Q: What does DFT-LDA give for AlAs in P42/mnm?
A: The calculated bandgap is 1.27 eV.
In the lab, AlAs (zincblende, F-43m) shows a band gap of 2.13 eV (300 K, indirect).

Q: What does HSE06 hybrid DFT give for tetragonal KInF2Cl2 in P4/mmm, tetragonal?
A: The calculated bandgap is 4.77 eV.

Q: What does v2-sregTM give for rhombohedral Ga3AlPAs3 in R3m, rhombohedral?
A: The calculated bandgap is 1.31 eV.

Task: estimate the HSE06 hybrid DFT result for monoclinic AgBO2 (silver metaborate) in C2/m, monoclinic.
Answer: calculated bandgap 3.30 eV

Task: estimate the r2SCAN meta-GGA result for orthorhombic Hf2ZrTi3Nb3Pd3 in Cmm2, orthorhombic.
Answer: calculated bandgap 0.00 eV

Q: What does HSE12+SOC give for trigonal ZrPt2Se3Te3 in P3m1, trigonal?
A: The calculated bandgap is 0.00 eV.

Task: estimate the HSE06 hybrid DFT result for TaNbV2O10 in Amm2.
Answer: calculated bandgap 3.01 eV

Task: estimate the HSE03 result for rhombohedral CoIr3Sb4Te4 in R3, rhombohedral (-2.4% biaxial strain parallel to (0001)).
Answer: calculated bandgap 0.84 eV

Task: estimate the DFT (PBEsol) result for AgBF4 in Cmcm (on the lattice of NaBF4).
Answer: calculated bandgap 3.06 eV

Task: estimate the HSE06 hybrid DFT result for tetragonal Na2CdSnS4 in I-4, tetragonal (shear strain of +1.12% between the [110] and [001] directions).
Answer: calculated bandgap 3.01 eV

Task: estimate the DFT-LDA result for tetragonal Li2BeSiTe4 in I-4, tetragonal (pressure: 2 GPa).
Answer: calculated bandgap 1.41 eV

Task: estimate the evGW0@r2SCAN result for Sn3SSe5 in R3 (+3.6% shear strain between [1-100] and [11-20]).
Answer: calculated bandgap 1.38 eV
As measured, unstrained Sn3SSe5 (alloy, P-3m1) has an optical gap of 1.41 eV (300 K, piezoreflectance).

Q: What does DD-r2SCANH+SOC give for tetragonal BeAg2GeS4 in I-42m, tetragonal?
A: The calculated bandgap is 2.16 eV.

Task: estimate the HSE06 hybrid DFT result for orthorhombic Ra4TeSeF4 in Cmmm, orthorhombic.
Answer: calculated bandgap 3.41 eV

Q: What does HISS+SOC give for orthorhombic WMoRu5Rh in Amm2, orthorhombic?
A: The calculated bandgap is 0.00 eV.

Task: estimate the evGW@r2SCAN result for monoclinic InSb3STe5 in Cm, monoclinic.
Answer: calculated bandgap 0.57 eV